Computed values

## Ga5AlN6 (gallium aluminum nitride) [P3m1, trigonal]
DFT (PBEsol) results
remark: without LO-TO splitting
highest zone-center phonon: 772 cm⁻¹

## AlSb (aluminum antimonide) [F-43m, cubic], -2% biaxial strain parallel to (111)
hybrid DFT (HSE06) results
calculated band gap: 1.59 eV
expt.: unstrained AlSb (zincblende, F-43m): band gap = 1.58 eV (300 K)

## CaAl2S4 (calcium aluminum sulfide) [I422, tetragonal]
DFT (r2SCAN) results
volume: 22.0 Å³ per atom

## HfTa2Pt2S10 [C2/m]
DFT (r2SCAN) results
density of states within about 0.4 eV of the Fermi level: 0.291 states/eV per atom

## CaZn3 intermetallic [Pm-3m, cubic]
MS1 results
density of states within about 0.2 eV of the Fermi level: 0.505 states/eV per atom
mean Fermi velocity: 8.252 10⁵ m/s

## red ZnP2, +3% biaxial strain parallel to (001), zero out-of-plane strain
DFT (r2SCAN) results
calculated band gap: 1.62 eV
expt.: unstrained ZnP2 (P41212): band gap = 2.14 eV (300 K, indirect absorption edge)

## ScNbO4 (scandium niobium oxide) [P21/c, monoclinic]
SevenNet-0+D3(BJ) (machine-learned potential) results
shear modulus (Hill average): 77.29 GPa
Young's modulus (Hill average): 204.8 GPa
highest zone-centre vibration of the computed cell: 791.5 cm⁻¹
Poisson's ratio (Hill average): 0.325
longitudinal speed of sound in a polycrystal: 8.044 km/s
transverse speed of sound in a polycrystal: 4.097 km/s

## ZrVPb intermetallic [I4/mmm, tetragonal]
PET-MAD-S 1.6 (machine-learned potential) results
volume: 20.7 Å³ per atom

## Cs3AgTe (cesium silver telluride) [P63/m, hexagonal], [0001] axis strained by -1.5%, remaining dimensions unchanged
r²SCAN-L results
uniaxial stress, positive in tension: -0.399 GPa

## B20 ReSi
hybrid DFT (HSE06) results
volume: 13.4 Å³ per atom
expt.: volume = 13.61 Å³/atom (diffraction)

## ordered Ga0.2Al0.8P [I-4, tetragonal], +1.6% biaxial strain parallel to (001), zero out-of-plane strain
DD-RSH-CAM results
calculated smallest direct gap: 2.957 eV

## ScZrRuFe intermetallic [F-43m, cubic], -0.75% biaxial strain parallel to (001)
MN12-L results
density of states within about 0.2 eV of the Fermi level: 0.423 states/eV per atom
mean Fermi velocity: 6.451 10⁵ m/s

## PtNiCu2Al4 intermetallic [Pmmm, orthorhombic]
DFT (PBEsol) results
remark: without LO-TO splitting
highest zone-center phonon: 386 cm⁻¹

## CaO2 [Immm], -1.5% biaxial strain in the (100) plane
SCAN results
calculated smallest direct gap: 2.967 eV

## BaAuIn3 intermetallic [I4mm, tetragonal], +2% biaxial strain parallel to (110)
hybrid DFT (HSE06) results
calculated band gap: 0.00 eV

## Tl4H4TeSe3 [P1, triclinic]
HSE06+D3 results
density: 6.043 g/cm³
mean distance to the nearest neighbour: 2.072 Å
lattice constant a: 4.230 Å
lattice constant b: 7.286 Å
lattice constant c: 11.28 Å
mean distance from Se to its 9 nearest neighbours: 3.281 Å

## Ba4SiGeS4Se4 [Pm, monoclinic]
PET-OMat-S (machine-learned potential) results
elastic Debye temperature: 193.7 K

## SrLaIr intermetallic [P3m1, trigonal]
DFT (PBEsol) results
formation energy: -0.32 eV per atom

## Cs4Cd2SnSi (cesium cadmium tin silicide) [Amm2, orthorhombic]
LC-ωPBE+SOC results
calculated band gap: 4.16 eV

## HfPd intermetallic [Pmma, orthorhombic]
hybrid DFT (HSE06) results
formation energy: -0.73 eV per atom
expt.: HfPd (Cmcm): formation enthalpy = -134.8 kJ/mol (high-temperature mixing calorimetry at 1400 K)

## rock-salt ZnO [Fm-3m]
DFT (PBEsol) results
remark: without LO-TO splitting
highest zone-center phonon: 236 cm⁻¹
expt.: ZnO (P63mc): highest zone-centre phonon = 552 cm⁻¹ (the silent B1 mode, at 10 K, by inelastic neutron scattering, on a single crystal)

## LuFe2Si2 (lutetium iron silicide) [I4/mmm, tetragonal]
DFT (r2SCAN) results
lowest optical phonon at the zone centre (negative if imaginary): 119.5 cm⁻¹

## CaAl2Si2-type BaCd2As2, at 0.5 gigapascals
hybrid DFT (HSE06) results
calculated band gap: 0.98 eV
expt.: BaCd2As2 (P-3m1) at ambient pressure: band gap = 0.73 eV (powder, photoluminescence)

## ordered Sr0.5Ba0.5F2 [R-3m, rhombohedral]
DFT (PBEsol) results
volume: 17.6 Å³ per atom

## Sr4ZnS5 (strontium zinc sulfide) [I4/mmm, tetragonal]
DFT (r2SCAN) results
lowest optical phonon at the zone centre (negative if imaginary): -170.9 cm⁻¹
mean electronic relative permittivity: 5.070
long-wavelength refractive index (mean over directions): 2.252
birefringence (extraordinary less ordinary index): -0.027

## TaNiCo intermetallic [P63/mmc, hexagonal], lattice fixed to that of TaIrCo
DFT (r2SCAN) results
magnetic moment: 0.05 μB per atom

## RuCoAl intermetallic [Cmcm, orthorhombic]
DFT (r2SCAN) results
magnetic moment: 0.90 μB per atom

## Ag2ZnSiS2Se2 [Fmm2]
r²SCAN+SOC results
volume: 22.4 Å³ per atom

## NbNi4Ga intermetallic [P-1, triclinic]
DFT (r2SCAN) results
volume: 12.2 Å³ per atom

## wurtzite CdSe [P63mc, hexagonal], +1% uniaxial deformation along [1-100]
GW (G0W0@PBEsol) results
calculated band gap: 1.19 eV
expt.: unstrained CdSe (P63mc): band gap = 1.74 eV (300 K)

## Nb2CoIr3 [R-3m]
DFT (PBEsol) results
volume: 14.8 Å³ per atom

## YBiOS2 [Ima2]
DFT (r2SCAN) results
mean electronic relative permittivity: 8.311
long-wavelength refractive index (mean over directions): 2.883